Calculations on Ta2V2Cr7FeMo4 in I-42m with DFT (PBEsol) yield a mean atomic volume of 13.2 Å^3/atom.
With hybrid DFT (HSE06), we obtain for rhombohedral Sb₂AsTe in R-3m (lattice fixed to that of Bi₂AsTe) a calculated band gap of 0.00 eV.
With DFT (PBEsol), we obtain for tetragonal ordered Hg₀.₂Zn₀.₈S₀.₂Se₀.₈ in I-4m2 a frequency of the lowest Γ-point optical mode (negative values denote imaginary frequencies) of 22.69 1/cm.
With MACE-MPA-0 (machine-learned potential), we obtain for BaCaTi2O6 in Cm a mean atomic volume of 12.7 Å^3/atom.
Calculations on trigonal PbNb₂S₆ in P-31m with DFT (LDA) yield a calculated band gap of 0.00 eV.
Calculations on hexagonal Ca₉Te₂SeC₉ in P-62m with PBEsol+D3(BJ) (remark: doubtful: it includes the strain energy of another functional's geometry) yield a formation energy from the elements of -0.52 eV per atom.
Calculations on Hf4Se in Pm-3m with r2SCAN+rVV10 yield a DOS within ~0.2 eV of EF of 0.588 states/eV per atom.
Calculations on IrCu2Ni in I4/mmm (-2.4% biaxial strain in the (100) plane) with N12 yield a DOS within ~0.2 eV of EF of 1.532 states/eV per atom, a mean Fermi speed of 1.752 10⁵ m/s, a spin polarization near EF of -27.14 % and a largest atomic spin magnetic moment of 0.255 Bohr magnetons.
Calculations on CsIn3 in I-4m2 (-0.5% uniaxial strain along [001]) with DFT (r2SCAN) yield a mean atomic volume of 35.8 Å^3/atom. In the lab, unstrained CsIn3 (I-4m2) shows a volume of 34.77 Å³/atom (diffraction).
With SCAN, we obtain for Mg3Sc4Al in P4/mmm a DOS within ~0.2 eV of EF of 0.856 states/eV per atom.
With OFR2, we obtain for Rh4Ni3PtGe4 in P-43m (at 3 GPa) a DOS within ~0.4 eV of EF of 0.453 states/eV per atom.
Calculations on tetragonal Pd₅CuCd₄ in P4/mmm (under uniaxial strain of +1.5% in the [110] direction) with DFT (r2SCAN) yield a mean strain normal to the load axis of -0.502 %.
With MACE-MPA-0 (machine-learned potential), we obtain for monoclinic Sr₂LaTaO₆ in C2/m a polycrystalline shear modulus in the Voigt-Reuss-Hill approximation of 45.73 GPa, an E_Hill of 121.9 GPa, a polycrystalline Poisson's ratio ν (Hill average) of 0.333, a speed of sound (longitudinal, polycrystalline) of 5.376 km s⁻¹, a transverse wave speed cT in a polycrystalline solid of 2.693 km s⁻¹ and a Debye temperature derived from elastic moduli of 360.2 K.
Calculations on Nb2CuAl3 in R-3m with hybrid DFT (HSE06) yield a mean atomic volume of 15.0 Å^3/atom.
Calculations on rhombohedral Co₃PtPd in R3m (alternating spin-up and spin-down (11-20) planes) with AM05 yield a net magnetization of 0.00 Bohr magnetons per atom.
With DFT (r2SCAN), we obtain for trigonal PbSi₅CGe₅ in P3m1 a DOS within ~0.4 eV of EF of 0.141 states/eV per atom.
With r2SCAN+rVV10, we obtain for LiFeI4 in P2/m a net magnetization of 0.83 Bohr magnetons per atom.
With DFT (r2SCAN), we obtain for rhombohedral ZnFeCr₃AlSe₈ in R3m (remark: not the ground state) a DOS within ~0.4 eV of EF of 0.212 states/eV per atom, a spin polarization near EF of -83.53 % and a largest atomic spin magnetic moment of 3.383 Bohr magnetons.
Calculations on tetragonal Pt₅Au in P4/mmm with hybrid DFT (HSE06) yield a mean atomic volume of 15.5 Å^3/atom.
With DFT (r2SCAN), we obtain for tetragonal ordered Ba₀.₅Sr₀.₅CuSF in P4mm an effective mass of electrons of 0.52 m₀.
Calculations on orthorhombic Mo₃Co₃Ni₂ in Pmm2 with SevenNet-l3i5 (machine-learned potential) (remark: without LO-TO splitting) yield a maximum zone-center phonon frequency (no LO-TO splitting) of 324 1/cm.
With DFT (r2SCAN), we obtain for SrCaN4 in C2 (at 6 GPa) an a of 6.291 Å, a b-axis lattice constant of 3.946 Å, a lattice parameter c of 6.516 Å, a volumetric mass density of 3.891 g cm⁻³, a mean NN distance of 1.604 Å and a distance from nitrogen to the closest atom in its first coordination shell of 1.234 Å.
Calculations on tetragonal CuTlTe₂ in P-4m2 with DFT (r2SCAN) yield a volumetric mass density of 6.887 g cm⁻³, a mean NN distance of 2.667 Å, an a of 4.475 Å, a lattice parameter c of 6.299 Å and a ⟨dNN⟩ (Te site, 4-fold coordination) of 2.745 Å.
Calculations on triclinic CsSe₃ in P-1 (under uniaxial strain of +0.8% in the [001] direction) with DFT (r2SCAN) yield a mean atomic volume of 36.5 Å^3/atom.
Calculations on trigonal SrH₂S₂ in P-3m1 with r2SCAN+rVV10+SOC yield a mean atomic volume of 21.6 Å^3/atom.
Calculations on orthorhombic Sr₃C in Cmme (lattice fixed to that of Ba₃C) with rev-vdW-DF2 yield a DOS within ~0.2 eV of EF of 1.010 states/eV per atom.
With DFT (PBEsol), we obtain for monoclinic ordered In₀.₇₅Ga₀.₂₅PO₄ in C2 a calculated minimum direct energy gap of 2.517 eV.
Calculations on orthorhombic Ag₂Sn in Cmcm (lattice fixed to that of Ag₂Al) with DFT (PBEsol) yield a bulk modulus B of 210 GPa.
With hybrid DFT (HSE06), we obtain for trigonal Ca₃Sc₃Ge₂TaO₁₄ in P321 a calculated minimum direct energy gap of 5.974 eV.
Calculations on gamma-MgH₂ (uniaxial ε_[010] = +1.6%, ε⊥ = 0) with MACE-MPA-0 (machine-learned potential) yield an energy relative to the unstrained structure of 0.656 meV per atom and a uniaxial stress (tension positive) of 1.288 GPa.
Calculations on trigonal ordered Ca₂Au₂As₀.₅P₀.₅Bi in P3m1 with DFT (PBEsol) yield a mean atomic volume of 22.9 Å^3/atom.
Calculations on trigonal ZnGeF₆ in P-31c with hybrid DFT (HSE06) yield a strong-absorption onset (α = 10 μm⁻¹) of 8.220 eV, a R(589 nm) of 3.162 %, a refractive index at 589 nm of 1.433, an absorption index k at 589 nm of 0.000, a refractive index at 193 nm of 1.526 and an absorption index k at 193 nm of 0.000.